Calculated properties

When In6GaPAs6 (space group R3m) is calculated with PET-OMat-S (machine-learned potential), the lowest zone-center optical phonon frequency (negative if imaginary) is 25.75 cm^-1.
We ran r2SCAN on γ-nickel and found that its net magnetic moment μ is 0.76 μB/atom. In experiments on it, the saturation moment per atom is 0.605 μB (absolute saturation).
We ran HSE06 on hexagonal GaTe (space group P63/mmc) and found that its calculated direct band gap is 1.175 eV. Experiment gives GaTe (P63/mmc) a smallest direct gap of 1.45 eV (film, optical transmission).
We ran r2SCAN on BiSbAs2O8 (space group Pm) (remark: doubtful: it includes the strain energy of another functional's geometry) and found that its formation energy is -1.37 eV per atom.
When hexagonal Mg2Ni ((11-20) in-plane biaxial strain of +1%) is calculated with EAM (force field) (remark: doubtful: it relaxed to a cell whose proportions differ from the given one's by over 8%), the atomic volume is 19.4 Å^3/atom. As measured, unstrained Mg2Ni (P6222) has a volume of 17.25 Å³/atom (diffraction).
We ran LDA on Ta3CN2 (space group R32) and found that its DOS within ~0.2 eV of E_F is 0.430 states/eV per atom.
We ran PBEsol on B20 nickel monosilicide (+2.4% strain applied along the [001] axis) and found that its DOS within ~0.2 eV of E_F is 0.321 states/eV per atom, its strain energy is 2.026 meV/atom and its uniaxial stress (tension positive) is 1.860 GPa.
We ran PET-OMat-S (machine-learned potential) on AgZn2GaO4 (space group P2/m) and found that its atomic volume is 11.8 Å^3/atom.
When NiPt (space group P-6m2) (+3.6% axial strain along [0001] at fixed cross-section) is calculated with LDA, the calculated band gap is 0.00 eV. As measured, unstrained Pt0.5Ni0.5 (alloy, disordered fcc, Fm-3m) has a band gap of 0 eV (a metal, no gap).
We ran PET-MAD-S 1.6 (machine-learned potential) on NbSi3C4 (space group P3m1) and found that its atomic volume is 11.3 Å^3/atom.
When Cu2TaN2Br (space group P-6m2) is calculated with LDA, the DOS within ~0.2 eV of E_F is 0.719 states/eV per atom.
We ran PBE+D3(BJ) on CdPTe3 (space group C2/m) (-1.5% biaxial strain in the (001) plane) and found that its calculated direct band gap is 0.460 eV.
We ran PET-OMat-S (machine-learned potential) on Fe3Ga (space group I4/mmm) (remark: not the ground state; doubtful: it relaxed to a cell whose proportions differ from the given one's by over 8%) and found that its formation energy is -0.10 eV per atom.
We ran GFN1-xTB (tight binding) on ZrNb7 (space group P2/m) ((100) in-plane biaxial strain of -2.25%) (remark: doubtful: the cell isn't fully relaxed) and found that its atomic volume is 20.3 Å^3/atom.
We ran PBE on Sr2NbRuO6 (space group I4/m) and found that its maximum local spin moment is 0.652 Bohr magnetons.
When half-Heusler TiFeSb is calculated with SevenNet-0 (machine-learned potential), the atomic volume is 17.2 Å^3/atom.
We ran rSCAN on Rb2WCl6 (space group Fm-3m) and found that its atomic volume is 27.2 Å^3/atom. As measured, Rb2WCl6 (Fm-3m) has a volume of 27.42 Å³/atom (293 K, diffraction).
When indium nitride (space group P-6m2) is calculated with r2SCAN, the atomic volume is 13.1 Å^3/atom. When InN (P63mc) is measured, the volume is 15.39 Å³/atom (diffraction).
When ordered Cs0.5K0.5Br (space group P-3m1) is calculated with PBEsol, the static ε_r is 5.7.
We ran SevenNet-l3i5 (machine-learned potential) on SnPbZr2O6 (space group Pmm2) and found that its atomic volume is 15.1 Å^3/atom.
When TaNb2AsP2 (space group Cm) (+2% strain applied along the [100] axis) is calculated with PBEsol, the calculated band gap is 0.00 eV.
We ran r2SCAN+rVV10 on Cd5PbS5Se (space group P3m1) (under 0.5 GPa pressure) and found that its atomic volume is 26.8 Å^3/atom.
When ordered ZnSe0.5Te0.5 (space group Pm) ((001) in-plane biaxial strain of -2.25%) is calculated with PBEsol, the atomic volume is 24.2 Å^3/atom.
We ran MACE-MPA-0 (machine-learned potential) on H2CdTiO4 (space group Pm) (remark: without LO-TO splitting) and found that its highest optical phonon frequency at Γ is 3237 cm^-1.
We ran rev-vdW-DF2 on ordered GeS0.25Se0.75 (space group Pm) ((001) in-plane biaxial strain of -3%) (remark: doubtful: the gap is so narrow that the bands may be crossed or inverted) and found that its calculated direct band gap is 0.526 eV.
When CdI2-type iridium ditelluride is calculated with LDA, the Fermi-level density of states is 0.570 states/eV per atom and the average electron speed at the Fermi level is 6.050 10⁵ m/s.
When TiTaC2 (space group R-3m) is calculated with PBEsol, the lattice constant a is 3.098 Å, the lattice parameter c is 15.12 Å, the crystal density is 10.02 g cm⁻³ and the mean nearest-neighbour distance is 2.182 Å.
We ran PBEsol on rutile TiO2 (space group P42/mnm) (+0.5% biaxial strain in the (001) plane) (remark: without LO-TO splitting) and found that its highest optical phonon frequency at Γ is 787 cm^-1. As measured, unstrained TiO2 (rutile, P42/mnm) has a highest zone-centre phonon of 24.78 THz (B2g mode, Raman scattering).
When silica (space group I4/mmm) (under 3 GPa pressure) is calculated with SevenNet-0 (machine-learned potential), the atomic volume is 17.4 Å^3/atom. Experiment gives SiO2 (P3221) at ambient pressure a volume of 12.56 Å³/atom (diffraction).
When Ag3In (space group Pm-3m) (with the lattice vectors of Cd3In) is calculated with LDA, the lowest zone-center optical phonon frequency (negative if imaginary) is 58.25 cm^-1.
When a free-standing 2D crystal of YLuCl6 (+3% in-plane biaxial strain) is calculated with r2SCAN (remark: without LO-TO splitting), the highest optical phonon frequency at Γ is 282 cm^-1.
We ran r2SCAN+D3(BJ) on vanadium(III) oxychloride (space group Pmmn) (remark: without LO-TO splitting) and found that its highest optical phonon frequency at Γ is 588 cm^-1.